First-principles data

Formula & Symmetry & System & Method & Mean atomic volume [Å³/atom] & observed \\
\hline
Ga4BSb5 & I-4m2 & - & BLYP+D3(BJ) & 27 & - \\
NaAlZrO$_4$ & No. 82 & - & MACE-MPA-0 (machine-learned potential) & 17 & - \\
LiCrBr$_4$ & No. 82 & - & GGA-PBEsol & 29 & - \\
TlBiF6 & R-3m & - & PET-MAD-S 1.6 (machine-learned potential) & 18 & - \\
Zn$_2$PBr & No. 115 & - & GGA-PBEsol & 23 & - \\
MgHg$_4$O$_5$ & No. 82 & - & HSE & 16 & - \\
Sc$_3$OsRuAu & No. 139 & - & SCAN+rVV10 & 17 & - \\
W$_2$SnSe$_3$S$_2$Te & No. 8 & - & optB88-vdW & 24 & - \\
Ti$_3$V$_3$Al$_2$C$_4$ & No. 164 & - & PET-MAD-S 1.6 (machine-learned potential) & 12 & - \\
Ge$_8$SnSi & No. 8 & - & GGA-PBEsol & 24 & - \\
MgSc2Ag & Fm-3m & - & r²SCAN & 21 & - \\
RhPdZnAl & No. 99 & P = 3 GPa & HSE & 13 & - \\
Ag$_3$AuInSn & No. 156 & - & r²SCAN & 20 & - \\
LiZnP & F-43m & at 9 GPa & PET-MAD-S 1.6 (machine-learned potential) & 14 & LiZnP (F-43m) at ambient pressure: volume 16.08 Å³/atom (diffraction) \\
TiTe$_3$ & No. 11 & - & rVV10 & 28 & - \\
Ga2PAs & P3m1 & +1% biaxial strain in the (0001) plane & vdW-DF2 & 25 & - \\
α-TiPt & - & biaxially strained by +2% in the (001) plane & GGA-PBEsol & 15 & unstrained TiPt (Pm-3m): volume 16.26 Å³/atom (diffraction) \\
InGa2Al3Sb6 & P3m1 & - & HSE & 30 & - \\
HfTiNbAu & No. 99 & - & vdW-DF3-opt1 & 18 & - \\
Ti2Ru & P4/mmm & - & PET-MAD-S 1.6 (machine-learned potential) & 15 & - \\
stannite Cu2MnSnSe4 & I-42m & -1% biaxial strain in the (001) plane & CHGNet 0.3.0 (machine-learned potential) & 24 & - \\
Kr & No. 194 & P = 3 GPa & vdW-DF3-opt1 & 32 & - \\
SrCaZnTeO$_6$ & No. 8 & - & HSEsol+SOC & 12 & - \\
Pd5ZnSe & P4/mmm & - & GGA-PBEsol & 15 & - \\
NiCuAg$_3$ & No. 8 & P = 8 GPa & r2SCAN+rVV10 & 14 & - \\
Ba$_3$Al$_2$MoO$_9$ & No. 164 & P = 2 GPa & HSE & 12 & - \\
Mg$_3$CuAg$_2$ & No. 123 & - & r2SCAN+SOC & 17 & - \\
Eu$_2$FeH$_6$ & No. 225 & biaxially strained by -1% in the (001) plane & LC-ωPBE & 11 & - \\
Rb$_2$CaSnO$_4$ & No. 10 & - & optB88-vdW & 16 & - \\
LaAu2Zn2 & I4/mmm & +1.5% uniaxial strain along [001] & HSE & 21 & - \\
CoInO$_4$ & No. 14 & - & GGA-PBEsol & 10 & - \\
BaIr$_2$Cu & No. 160 & biaxially strained by -1.2% in the (0001) plane & r2SCAN+SOC & 22 & - \\